First-principles data

[r²SCAN+D3(BJ)+SOC] LaAg2Al2 in No. 139, uniaxial strain ∥ [110]: +2%: volume = 21 Å³/atom
[MS0] ordered RhCd0.5Hg1.5 in No. 65: volume = 18 Å³/atom
[HSEsol] Sc3ZnAl2 in No. 123, (110) plane strained biaxially by +3%: volume = 19 Å³/atom
[Stillinger-Weber (force field)] wurtzite CdSe, (0001) plane strained biaxially by -1%: volume = 27 Å³/atom [lab value: unstrained CdSe (P63mc): volume 28.05 Å³/atom (diffraction)]
[DFT-LDA] B2 RuAl in No. 221, (110) plane strained biaxially by +0.5%: volume = 13 Å³/atom [lab value: unstrained RuAl (Pm-3m): volume 13.39 Å³/atom (diffraction)]
[PET-MAD-S 1.6 (machine-learned potential)] InSn in No. 141: volume = 27 Å³/atom
[GGA-PBEsol] Ga4NP2As in No. 38: volume = 18 Å³/atom
[r²SCAN+rVV10] HgGa4P4Te in R3m, -3.6% biaxial strain in the (0001) plane: volume = 21 Å³/atom
[PET-MAD-S 1.6 (machine-learned potential)] In2GeTe in I-42d, +1.6% biaxial strain in the (001) plane: volume = 33 Å³/atom
[r²SCAN+D3(BJ)] COTe in No. 160 (remark: doubtful: two programs disagree under rev-vdW-DF2): volume = 27 Å³/atom
[r²SCAN] LuBiO3 in R-3, at 2 GPa: volume = 15 Å³/atom
[r²SCAN] Hf2N2S in No. 194: volume = 14 Å³/atom
[HSE] Cu3SbTe4 in C2/m: volume = 24 Å³/atom
[rSCAN] Al2Ga3P3Se3 in No. 6: volume = 23 Å³/atom
[HSE] Sc3Pd2Ni in No. 123: volume = 17 Å³/atom
[PET-OMAD-S (machine-learned potential)] NbPd in P4/mmm: volume = 16 Å³/atom
[BEEF-vdW] NbCoSi in No. 216, uniaxial strain ∥ [111]: +4.5%: volume = 15 Å³/atom
[r²SCAN] BaNi in P63/mmc: volume = 27 Å³/atom
[r²SCAN] Lu2Ni2Al in No. 71: volume = 17 Å³/atom
[r²SCAN] MgCdZn2Te4 in I-4: volume = 31 Å³/atom
[HSEsol] MgZr3Pt2AuAl2 in No. 38: volume = 18 Å³/atom
[GGA-PBEsol] L12 NbRu3: volume = 14 Å³/atom
[rVV10] In2TiCl6 in No. 12: volume = 27 Å³/atom
[SevenNet-0 (machine-learned potential)] MgCd2Ir2Ag in No. 107 (remark: doubtful: it relaxed to a cell whose proportions differ from the given one's by over 8%): volume = 17 Å³/atom
[MS1] BaZn in Pm-3m: volume = 34 Å³/atom
[r²SCAN] antifluorite Mg2Si, (001) plane strained biaxially by -1%: volume = 21 Å³/atom [lab value: unstrained Mg2Si (Fm-3m): volume 21.34 Å³/atom (diffraction)]
[GGA-PBEsol] Fe2Pd2Al in R-3m: volume = 13 Å³/atom
[HSE] Ag2CdSnSe4 in No. 121, (110) plane strained biaxially by +4.5%: volume = 30 Å³/atom
[DFT-LDA] PdIn in No. 221, (111) plane strained biaxially by +1%: volume = 17 Å³/atom
[BEEF-vdW] Sc2TiO in No. 65: volume = 16 Å³/atom
[DFT-LDA] CrMn2Ru in No. 225 (remark: doubtful): volume = 12 Å³/atom
[r²SCAN] Cs3RbAs4H4 in P1: volume = 29 Å³/atom